Ta [Im-3m], (3 3 -2)-oriented surface, unreconstructed (110) vicinal by RPBE on rescaled PBEsol geometries (remark: not checked against measurements) => work function Φ 3.8 eV
TiN [Fm-3m], (9 -1 1)-oriented surface, unreconstructed, vicinal to (100), second most stable step-edge termination (PBEsol, mid-range chemical potentials), lowest-coordinated atom 3-fold Ti, deficit of 0.5 N atoms per period relative to bulk plus terraces by RPBE on rescaled PBEsol geometries (remark: not checked against measurements) => work function Φ 3.0 eV
Cu (775) [Fm-3m], unreconstructed (111) vicinal by LDA on rescaled PBEsol geometries (remark: not checked against measurements) => work function Φ 5.0 eV [experiment: Cu (Fm-3m): work function 4.48 eV (approximate, photoelectric threshold)]
NiAl (111) [Pm-3m], outer planes as cut: Al/Ni/Al/Ni at depths of 0.0/0.8/1.7/2.5 Å by rev-vdW-DF2 (remark: not checked against measurements) => work function Φ 4.5 eV [experiment: NiAl (CsCl structure (B2), Pm-3m): work function 4.81 eV ((110) face, photoemission low-energy cutoff)]
CoSi2 (221) [Fm-3m], outer planes as cut: Co/Si2/Co/Si2 at depths of 0.0/0.4/0.9/1.3 Å by RPBE//rev-vdW-DF2 (remark: not checked against measurements) => work function Φ 4.5 eV [experiment: CoSi2 (Fm-3m): work function 4.62 eV (polycrystal)]
WSi2, (3 3 -2)-oriented surface, C11b structure, unreconstructed, vicinal to (110), second lowest-energy edge termination in PBEsol at midway chemical potentials, whose least coordinated atom is Si with 5 neighbours, stoichiometric by r2SCAN+rVV10 on rescaled PBEsol geometries (remark: not checked against measurements) => work function Φ 4.5 eV
O-covered W(110) (0.50 ML, threefold sites, 2×1) by r2SCAN on r2SCAN+rVV10 geometries => work function Φ 5.1 eV
Ru (4-1-30) [P63/mmc], vicinal surface without reconstruction, (10-10) terraces ending in two closely spaced planes, edge termination ranked second in stability by PBEsol, whose most undercoordinated atom is 5-coordinate Ru by r2SCAN+rVV10 on rescaled PBEsol geometries (remark: not checked against measurements; run without spin, though a magnetic state lies lower) => work function Φ 4.5 eV [experiment: Ru (hcp, P63/mmc): work function 4.71 eV (298 K)]
VSi2 [P6222], (20-21) surface, outer planes as cut: VSi2/V/Si2/Si at depths of 0.0/0.6/0.7/1.2 Å by optB88-vdW//rev-vdW-DF2 (remark: not checked against measurements) => work function Φ 4.7 eV [experiment: VSi2 (P6222): work function 3.2 eV (298 K)]
Ni2Si (111) [Pnma], outer planes as cut: Ni/Ni/Ni/Ni at depths of 0.0/0.1/0.3/0.4 Å, axes: 5.0 × 3.7 × 7.0 Å by r2SCAN+rVV10//rev-vdW-DF2 (remark: not checked against measurements) => work function Φ 4.7 eV [experiment: Ni2Si (Pnma): work function 4.94 eV]
ZrSi2 [Cmcm], (010) surface, outer planes as cut: Si/Zr/Si2/Zr at depths of 0.0/0.8/2.9/5.0 Å, axes: 3.7 × 14.8 × 3.7 Å by rev-vdW-DF2 (remark: not checked against measurements) => work function Φ 4.4 eV [experiment: ZrSi2 (Cmcm): work function 3.95 eV]
MoSi2, (3 2 -3)-oriented surface, C11b structure, unreconstructed, vicinal to (110) by RPBE on rescaled PBEsol geometries (remark: not checked against measurements) => work function Φ 4.1 eV
TaAl3 (110) [I4/mmm], D022 structure, 16.3 Å slab, relaxed in the 1×1 cell, cut between atomic planes 1.36 Å apart, with Al outermost on one side and Ta and Al on the other by r2SCAN meta-GGA => work function Φ (on the side cut with Al outermost) 3.9 eV, work function Φ (on the side cut with Ta and Al outermost) 4.3 eV
CuAl (100) [C2/m], outer planes as cut: Cu/Al/Al/Cu at depths of 0.0/0.9/1.2/1.3 Å, axes: 12.1 × 4.1 × 6.9 Å by RPBE//rev-vdW-DF2 (remark: not checked against measurements) => work function Φ 4.1 eV
Al [Fm-3m], cleavage along a (111) plane doped with Sb at Al sites, 3.63 Sb atoms/nm² (1 per 4 primitive surface cells), charge-neutral supercell, cleaved between atomic layers 2.30 Å apart, Sb on the relaxed cleavage surface by r2SCAN meta-GGA => work function Φ (of the face with Sb) 4.4 eV
Pt2Si (100) [I4/mmm], axes: 4.0 × 4.0 × 6.0 Å by rev-vdW-DF2 (remark: not checked against measurements) => work function Φ 5.4 eV [experiment: Pt2Si (I4/mmm): work function 5.6 eV (approximate mid-value of reported values)]
TiSi2 (110) [Fddd], C54 structure, axes b < a < c, 16.5 Å slab, relaxed in the 1×1 cell, cut between atomic planes 0.72 Å apart, with Si outermost on both sides by r2SCAN meta-GGA (remark: r2SCAN probably overstates the clean faces' magnetism) => work function Φ 4.4 eV [experiment: TiSi2 (Fddd): work function 4 eV]
Rh2Si [Pnma], (011) surface, outer planes as cut: Rh2/Rh2/Si2/Si2 at depths of 0.0/0.9/1.1/2.1 Å, axes: 5.5 × 3.9 × 7.4 Å by optB88-vdW//rev-vdW-DF2 (remark: not checked against measurements) => work function Φ 4.8 eV
PdAl (210) [P213], outer planes as cut: Al/Pd/AlPd/AlPd at depths of 0.0/0.1/0.3/1.8 Å by optB88-vdW//rev-vdW-DF2 (remark: not checked against measurements) => work function Φ 4.5 eV
Ta/Mo(110) surface alloy with 0.25 ML Ta in the top layer by DFT (PBEsol) (remark: the added element's arrangement is assumed) => work function Φ 4.7 eV
ScSi (100) [Cmcm], axes: 4.0 × 9.9 × 3.7 Å by RPBE//rev-vdW-DF2 (remark: not checked against measurements) => work function Φ 3.8 eV
NiSi2 (110), fluorite-type, no reconstruction, stoichiometric stepped surface with (111) terraces ending in a full Si-Ni-Si layer, edge termination ranked most stable by PBEsol at the midpoint of the chemical potential range, minimum coordination number 6 (on Ni) by RPBE on rescaled PBEsol geometries (remark: not checked against measurements) => work function Φ 4.5 eV
Pt(111) under 3% of biaxial compression by DFT (PBEsol) => work function Φ 5.8 eV
(0001) surface of cobalt with every fcc hollow occupied by one hydrogen atom by PBEsol on r2SCAN+rVV10 geometries => work function Φ 4.9 eV
CuAl2 [I4/mcm], (111) surface, outer planes as cut: Cu2/Al/Al2/Al at depths of 0.0/0.2/0.8/1.4 Å, axes: 6.0 × 6.0 × 4.9 Å by RPBE//rev-vdW-DF2 (remark: not checked against measurements) => work function Φ 4.2 eV
ZrAl3 [I4/mmm], (112) surface, outer planes as cut: AlZr/Al2/AlZr/Al2 at depths of 0.0/0.7/1.3/2.0 Å, axes: 4.0 × 4.0 × 17.3 Å by optB88-vdW//rev-vdW-DF2 (remark: not checked against measurements) => work function Φ 4.2 eV [experiment: ZrAl3 (phase not stated): work function 3.31 eV (1400 K, approximate)]
IrSi [Pnma], (011) surface, outer planes as cut: Si2/Ir2/Ir2/Si2 at depths of 0.0/0.8/1.1/1.8 Å, axes: 5.6 × 3.3 × 6.3 Å by rev-vdW-DF2 (remark: not checked against measurements) => work function Φ 5.0 eV [experiment: IrSi (Pnma): work function 5.08 eV (photoemission in UHV)]
Pd2Si (10-10) [P-62m], outer planes as cut: Pd2Si/Pd/Si/Pd at depths of 0.0/1.5/1.9/2.2 Å by RPBE//rev-vdW-DF2 (remark: not checked against measurements) => work function Φ 4.5 eV [experiment: Pd2Si (P-62m): work function 5.1 eV (approximate mid-value of reported values)]
RuAl (401) [Pm-3m], unreconstructed, vicinal to Al-ended (100), lowest-energy edge termination in PBEsol at midway chemical potentials, whose least coordinated atom is Al with 6 neighbours, with 0.5 more Al atoms per period than the crystal and its terraces would have by r2SCAN+rVV10 on rescaled PBEsol geometries (remark: not checked against measurements) => work function Φ 3.7 eV
WAl5 (10-11) [P6322], outer planes as cut: Al/Al/Al/Al at depths of 0.0/0.3/0.6/1.0 Å, number 1 by rising energy of 3 such terminations, which differ deeper down by r2SCAN+rVV10//rev-vdW-DF2 (remark: not checked against measurements) => work function Φ 4.7 eV
RhSi (101) [Pnma], outer planes as cut: Si/Si/Rh2/Rh2 at depths of 0.0/0.5/0.7/2.4 Å, axes: 5.6 × 3.1 × 6.4 Å by r2SCAN+rVV10//rev-vdW-DF2 (remark: not checked against measurements) => work function Φ 5.1 eV
Al3Ti [I4/mmm], (211) surface, outer planes as cut: Al/Al/Ti/Al at depths of 0.0/0.4/0.8/1.3 Å, axes: 3.8 × 3.8 × 8.6 Å by RPBE//rev-vdW-DF2 (remark: not checked against measurements; the surface reconstructs far from this termination) => work function Φ 4.2 eV